formula & symmetry & system & functional & remark & result & measured \\
\hline
orthorhombic Si7C9 & Pmm2 & at 2 GPa & DFT (r2SCAN) & - & density of states within about 0.4 eV of the Fermi energy 0.048 states/eV per atom & - \\
tetragonal CdSnO2 & P4mm & - & r²SCAN+D3(BJ) & - & CBM effective mass 0.34 m₀ & - \\
trigonal Hg4Mg2S3Se3 & P3m1 & - & hybrid DFT (HSE06) & - & theoretical minimum direct band gap 0.609 eV & - \\
hexagonal CrNb3Se6 & P6322 & - & DFT-PBEsol & - & volume per atom 19 Å^3/atom & - \\
tetragonal RbBr2I & P4/mmm & - & DFT-PBEsol & doubtful & hole eff. mass (directional harmonic avg.) 0.145 m₀ & - \\
tetragonal SnCdTl2Te4 & I-42m & uniaxial strain ε = -1.5% along [110] & MACE-MPA-0 (machine-learned potential) & - & E_strain 0.581 meV/atom; longitudinal stress in uniaxial tension (+) or compression (−) -0.354 GPa & - \\
tetragonal SnTiCa2O6 & P4/mmm & at 12 GPa & DFT-PBEsol & doubtful & hole eff. mass (directional harmonic avg.) 1.089 m₀ & - \\
high tridymite (SiO2) & - & uniaxial strain ε = -1.2% along [11-20] & DFT-PBEsol & doubtful & hole eff. mass (directional harmonic avg.) 1.440 m₀ & - \\
CdHgZn2Se4 & P3m1 & P3m1 order with 30% unlike pairs & RPBE+D3 & doubtful: it includes the strain energy of another functional's geometry & formation enthalpy -0.5 eV per atom & - \\
rhombohedral NbInCs4Br12 & R-3m & - & DFT-PBEsol & doubtful & CBM effective mass 2.39 m₀ & - \\
hexagonal WSeTe & P63mc & - & rVV10 & - & calculated density 9.070 g/cm³; average nearest-neighbor distance 2.646 Å; cell length a 3.472 Å; lattice parameter c 13.69 Å; average W-site bond length (6 nearest neighbors) 2.674 Å & - \\
CdTiCl6 & - & sheet & PET-OMat-S (machine-learned potential) & without LO-TO splitting & highest optical phonon frequency at Γ 349 1/cm & - \\
cubic Al2CoTi & Fm-3m & - & PW91 & - & density of states within about 0.2 eV of the Fermi energy 1.009 states/eV per atom; average band velocity magnitude at E_F 1.859 10⁵ m/s; spin polarisation near the Fermi level 75.88 %; highest spin moment of any atom 0.623 Bohr magnetons & - \\
rhombohedral AlBN2 & R3m & - & hybrid DFT (HSE06) & - & theoretical energy gap 4.5 eV & - \\
hexagonal Y2SeTe2 & P-6m2 & - & DFT (r2SCAN) & - & volume per atom 36 Å^3/atom & - \\
wurtzite BP & P63mc & biaxial ε_∥ = +0.5%, (0001) plane & PET-OMat-S (machine-learned potential) & without LO-TO splitting & highest optical phonon frequency at Γ 791 1/cm & unstrained BP (zinc blende, F-43m): highest zone-centre phonon = 794 cm⁻¹ (300 K, Raman scattering) \\
Ba3Si6N4O9 & P3 & -1.5% biaxial strain in the (0001) plane & DFT-PBEsol & - & CBM effective mass 0.44 m₀ & - \\
hexagonal ordered Ge1.5Sn1.5N4 & P-6 & - & DFT-PBEsol & - & volume per atom 14 Å^3/atom & - \\
orthorhombic VGeSn & Fdd2 & - & DFT (r2SCAN) & - & magnetic moment per atom 0.3 Bohr magnetons per atom & - \\
monoclinic ordered Ge0.75Si0.25O2 & C2 & - & DFT (LDA) & - & CBM effective mass 0.47 m₀ & - \\
orthorhombic Ir3PtGe2Si2 & Amm2 & in the unit cell of PtNi3Ge2Si2 & DFT-PBE & - & density of states within about 0.2 eV of the Fermi energy 0.600 states/eV per atom & - \\
trigonal AlGaInP3 & P3m1 & biaxial ε_∥ = -1%, (0001) plane & DFT-PBEsol & doubtful & CBM effective mass 0.13 m₀ & - \\
tetragonal NbRuSr2O6 & I4/m & biaxial ε_∥ = +0.8%, (001) plane & DFT-PBEsol & - & density of states within about 0.2 eV of the Fermi energy 0.338 states/eV per atom; spin polarisation near the Fermi level -70.07 %; highest spin moment of any atom 0.743 Bohr magnetons; E_strain 1.455 meV/atom; mean in-plane stress (negative in compression) 2.637 GPa & - \\
beta-Zr2N2S & - & - & DFT-PBE & - & theoretical energy gap 0.6 eV & Zr2N2S (P63/mmc): optical gap = 2.9 eV (film, nanostructure, 99 nm, ellipsometry) \\